DFT results

| Crystal | Symmetry | System | expt. | Method | Remark | Result |
|---|---|---|---|---|---|---|
| hexagonal La2O3 | - | -1.6% isotropic strain within the (0001) plane | unstrained La2O3 (D5_2 type, P-3m1): a = 3.94, c = 6.14 Å; unstrained La2O3 (hexagonal La2O3 type, P-3m1): density 6.57 g/cm³ (X-ray density from lattice constants, X-ray diffraction) | r²SCAN | - | a 3.868 Å; lattice parameter c 6.243 Å; density 6.688 g cm⁻³; mean nearest-neighbour distance 2.411 Å; shortest La–neighbor distance in the first coordination shell 2.336 Å; maximum distance from La to its first-shell neighbors 2.712 Å |
| monoclinic V2TaNbS8 | No. 12 | - | - | LDA | - | average of the 3 shortest interatomic distances from the S site 2.361 Å |
| trigonal FeAlNAs | No. 156 | - | - | LDA | not the ground state | N(E) within ~0.2 eV of E_F 0.887 states/eV per atom; Fermi-surface average of v_F 2.824 10⁵ m/s; spin polarization near E_F -46.38 %; largest local spin magnetic moment μ_spin 2.824 Bohr magnetons |
| cubic Pb2LaNbO6 | No. 225 | - | - | PBEsol | - | V/N 15.8 A^3/atom |
| SnGe2N4 | R3m | +1.2% shear strain between [1-100] and [11-20] | - | HSE06@PBE | - | theoretical smallest direct gap 2.135 eV |
| trigonal TiWC | No. 156 | under an applied pressure of 2.5 GPa | - | r²SCAN | - | N(E) within ~0.2 eV of E_F 0.238 states/eV per atom; Fermi-surface average of v_F 2.349 10⁵ m/s |
| rhombohedral Bi2SbCl | No. 166 | - | - | PBEsol | - | E_form -0.12 eV atom⁻¹ |
| cubic double perovskite Sr2NiWO6 | - | -0.8% isotropic strain within the (111) plane | unstrained Sr2NiWO6 (I4/m): volume 12.22 Å³/atom (diffraction) | PBEsol | - | V/N 11.9 A^3/atom |
| trigonal Al6N3P2As | No. 156 | - | - | LDA | - | N(E) within ~0.4 eV of E_F 0.076 states/eV per atom |
| tetragonal SrHfO3 | - | - | SrHfO3 (Pnma): formation enthalpy -1784 kJ/mol (298 K, Kubaschewski's thermochemical tables) | SevenNet-0 (machine-learned potential) | - | E_form -3.43 eV atom⁻¹ |
| NbNiSi | F-43m | - | - | LAK | - | N(E) within ~0.2 eV of E_F 0.857 states/eV per atom; Fermi-surface average of v_F 3.243 10⁵ m/s |
| LiGaAsCl | I212121 | - | - | PBE | - | a 5.952 Å; b lattice parameter 5.992 Å; lattice parameter c 10.59 Å; density 3.289 g cm⁻³; mean nearest-neighbour distance 2.411 Å; shortest As–neighbor distance in the first coordination shell 2.378 Å |